{"compound": "the reaction CH3CNH* → CH2CNH* + H* on Rh(111)", "method": "optB88-vdW//rev-vdW-DF2", "remark": "the same calculation in rev-vdW-DF2 missed its lab check", "activation energy from the adsorbed reactant [eV]": 0.89}
{"compound": "ligand-exchange equilibrium [Co(H₂O)₆]³⁺ + HPO₄²⁻ ⇄ [Co(HPO₄)(H₂O)₅]⁺ + H₂O in aqueous medium", "system": "ligand, in any protonation state: phosphate", "method": "r²SCAN-D4/SMD//B3LYP-D4 with 12 explicit outer waters", "remark": "the same calculation in ωB97M-V/SMD missed its lab check; the method's mean absolute error on like measurements is 1.9 log units", "lg K for complex formation at 25 °C": 9.8}
{"compound": "bare (110) face of molybdenum", "system": "reaction iPrOH → OiPr* + H* (by O-H scission; iPrOH = isopropanol), lateral cell area: 1.12 nm²", "method": "r²SCAN+rVV10", "d_TS(O–H) of the bond cleaved in the reaction [Å]": 1.18, "lower limit of the transition-state imaginary frequency [cm-1]": 1099, "zero-point energy correction to the transition-state energy relative to the separated reactants [eV]": -0.17}
{"compound": "Nd_Li defect at the (112̄0) 180° domain wall in R3c LiNbO₃", "system": "Y-type wall, q = +2, defect at (0.25, 0.25, 0.25) in the rhombohedral cell of the paraelectric parent, 82 Å² of wall per defect", "method": "HSE06 on r²SCAN+rVV10 geometries", "remark": "not checked against measurements; uncorrected for its images' field, which can attract the wall", "defect–domain-wall binding energy (positive = attractive) [eV]": 0.058, "absolute energy difference between the two domains [eV]": 0.000}
{"compound": "the reaction NH3* → NH2* + H* on Co/Si-terminated CoSi(100)", "method": "r²SCAN+rVV10//rev-vdW-DF2", "remark": "the same calculation in rev-vdW-DF2 missed its lab check; the slab's lower magnetic state isn't used", "activation energy from the adsorbed reactant [eV]": 1.23, "E_TS − E(gas-phase reactant) [eV]": -0.15}
{"compound": "Lu-doped InGaZnO₄ (R3m, 25% of Ga sites substituted, 3.1×10²¹ cm⁻³)", "system": "Ga and Zn on separate crystal planes, periodically arranged neutral dopants, cell fixed to the undoped r2SCAN one, spin-orbit interaction omitted", "method": "TASK on r²SCAN geometries", "remark": "not checked against measurements", "valence-band shift ΔE_v relative to the undoped crystal, aligned at the host cores [eV]": 0.007, "unfolded spectral weight of the valence band maximum [%]": 96, "Lu contribution to the valence band maximum [%]": 0.6, "ΔE_C on doping (host-core aligned) [eV]": 0.197, "Bloch spectral weight of the CB edge [%]": 94, "lutetium character of the conduction band edge [%]": 2.5}
{"compound": "adsorbate-free Si(100) with p(2×2) dimer buckling", "system": "reaction PH2(tBu) → PH2* + tBu* (PH2(tBu) = (tert-butyl)phosphine), lateral cell area: 1.18 nm²", "method": "optB88-vdW//r²SCAN+rVV10", "remark": "r2SCAN+rVV10 missed its lab check on barriers; a higher saddle may lie on the way; a lower path may exist", "ΔE‡ (from the adsorbed state) [eV]": 1.45, "TS energy relative to separated reactants [eV]": -0.24}
{"compound": "a-InGaZnO₄ model prepared by cooling at 270 K/ps", "system": "Ga atom (bonded to 4 O; 3.73 Å from the defect) at an O vacancy (charge +2; the missing O was bonded to 1 Ga and 2 Zn; nearest metals Ga at 2.0 Å, Ga at 3.0 Å, Zn at 3.0 Å, Zn at 3.0 Å and Ga at 3.1 Å)", "method": "r2SCAN", "remark": "such values missed their lab check; a learned potential made the glass; includes a lasting rearrangement of the glass", "⁷¹Ga C_Q [MHz]": -9.8, "η (EFG)": 0.88}
{"compound": "In-Ga-Zn oxide (amorphous, 2:1:2 metal atomic ratio)", "system": "O atom (neighbours In at 2.05 Å (which has 5 O), In at 2.08 Å (5 O), In at 2.15 Å (6 O)), quenched structure 3, no defects, broadening of 1 eV, energy axis shifted so the ZnO peak matches experiment", "method": "r²SCAN with half a core hole", "remark": "not checked against measurements; a learned potential made the glass", "O K-edge XAS peak cross-section (1st of 3 peaks) [Mb]": 0.88, "O K-edge XANES peak height (absolute cross section, 2nd of 3 peaks) [Mb]": 0.96, "σ_abs at the 3rd of 3 O K-edge peaks [Mb]": 0.65}
{"compound": "gaseous [Cu(iPr-amd)]2", "system": "name: (N,N'-diisopropylacetamidinato)copper dimer", "method": "binary-encounter-Bethe (BEB) theory on Hartree-Fock orbitals with an ωB97M-V threshold", "remark": "not checked against measurements; its ionization threshold is unsure; Hartree-Fock's electronic state may differ from DFT's", "total electron-impact ionization cross section at 50 eV [Å²]": 47.6, "total electron-impact ionization cross section at 70 eV [Å²]": 52.1, "total electron-impact ionization cross section at 100 eV [Å²]": 52.3, "total electron-impact ionization cross section at 200 eV [Å²]": 43.8, "total electron-impact ionization cross section at 500 eV [Å²]": 27.2, "total electron-impact ionization cross section at 1000 eV [Å²]": 16.9}
{"compound": "In-Ga-Zn oxide (amorphous, 1:1:4 metal atomic ratio)", "system": "O atom (bonded to 1 Ga and 2 Zn; 3.59 Å from the defect) at an O vacancy holding one H (charge +1; as H on metal; the missing O was bonded to 1 In and 3 Zn; nearest metals Zn at 1.7 Å, Zn at 1.9 Å, In at 2.2 Å, Zn at 2.5 Å and Ga at 3.6 Å)", "method": "r2SCAN", "remark": "not checked against measurements; a learned potential made the glass; without the cell's charged background, about 0.2 eV higher per unit of positive charge; with the core hole its sign may differ", "initial-state O 1s core-level shift (CLS) from the mean O binding energy in the defect-free film [eV]": -0.21, "initial-state O 1s core-level binding energy shift relative to the same atom in the defect-free structure [eV]": -0.01}
{"compound": "NiCaGeH", "space_group": "P4/nmm, no. 129", "method": "r2SCAN", "unit cell dimension a [Å]": 3.953, "c-axis lattice parameter [Å]": 7.825, "experiment": "a = 4.004, c = 7.765 Å (diffraction)"}
{"compound": "GaN", "space_group": "P6₃mc, no. 186", "system": "recoiling Ga atom, wurtzite phase, primary knock-on atom with 4 N nearest neighbors, 192-atom simulation cell, T = 0 K, initial velocity ~3° from antiparallel to the vector to one of them, 67° from the vector to a nearest neighbor and 72° from the c-axis, aimed 1.3 Å wide of the Ga atom 4.3 Å ahead, one 24.8 eV recoil event", "method": "r²SCAN molecular dynamics", "potential energy increase ΔU with respect to the ideal lattice after 5.37 fs [eV]": 1.18, "potential energy increase ΔU with respect to the ideal lattice after 8.1 fs [eV]": 2.16, "potential energy increase ΔU with respect to the ideal lattice after 12.28 fs [eV]": 3.77, "potential energy increase ΔU with respect to the ideal lattice after 18.09 fs [eV]": 6.37, "potential energy increase ΔU with respect to the ideal lattice after 25.94 fs [eV]": 9.85, "potential energy increase ΔU with respect to the ideal lattice after 39.04 fs [eV]": 12.86}
{"compound": "reaction N2H4* → 2 NH2* on Ru(0001) precovered with 1.3 (EtCp) per nm²", "system": "simulation cell of 1.59 nm² in the surface plane", "method": "harmonic transition-state theory on r²SCAN+rVV10//rev-vdW-DF2", "remark": "the same calculation in rev-vdW-DF2 missed its lab check on clean surfaces' barriers; any barrier to entering the layer is left out", "log10 γ (reaction probability per gas-phase collision with the surface, no blocking by the layer, 300 °C)": 0.0}
{"compound": "hydroxylated m-ZrO₂(1̄11) with 4.5 bridging OH/nm²", "system": "reaction MoCl5 → MoCl4* + Cl* at a full inhibitor layer of butanethiol (bound by BuSH + OH* → C4H9S* + H2O; 3.0 per nm²), less one molecule per cell,, lateral cell area: 1.33 nm²", "method": "rev-vdW-DF2//r²SCAN+rVV10", "remark": "not checked against measurements; from a constrained structure, not a true saddle; the true top may be higher", "TS energy relative to separated reactants [eV]": -0.97, "ΔE‡ (from the adsorbed state) [eV]": 1.08, "ΔE_TS, inhibited minus uninhibited surface, each at its best site [eV]": 1.51}
{"compound": "the gas-phase dissociative ionization e⁻ + MoCpMe(CO) → MoCpMe⁺ + CO + 2 e⁻", "method": "B2GP-PLYP-D3(BJ)//ωB97X-D3(BJ)", "remark": "not checked against measurements; a ground state's spin is unsure", "minimum energy thermochemically required for the reaction at 0 K [eV]": 7.85}